| Compound | Symmetry | Theory | Volume [Å^3/atom] | experiment |
|---|---|---|---|---|
| BaCoP | P213 | r2SCAN | 20.7 | - |
| rhombohedral AgLaO2 | R-3m | r2SCAN | 19.4 | - |
| tetragonal AsLi3Se4 | I-42m | r2SCAN | 23.9 | - |
| orthorhombic CsHg2 | Imma | PBEsol | 35.4 | - |
| tetragonal GeMgSe4Zn | I-4 | r2SCAN+rVV10 | 25.5 | - |
| orthorhombic CaI3Na | Pnma | r2SCAN+rVV10 | 36.9 | - |
| tetragonal GeK4O4 | I-42m | r2SCAN | 24.1 | GeK4O4 (P-1): volume 18.37 Å³/atom (diffraction) |
| orthorhombic O3PbRb2 | Cmc2_1 | HSE06 | 20.5 | volume 20.34 Å³/atom (diffraction) |
| orthorhombic Ca2Si | - | HSE06 | 27.7 | - |
| RbAu2 | Fd-3m | r2SCAN | 23.9 | - |
| L21 InPd2Sc | - | PBEsol | 17.0 | - |
| KNa3S4 | Pmm2 | r2SCAN | 24.6 | - |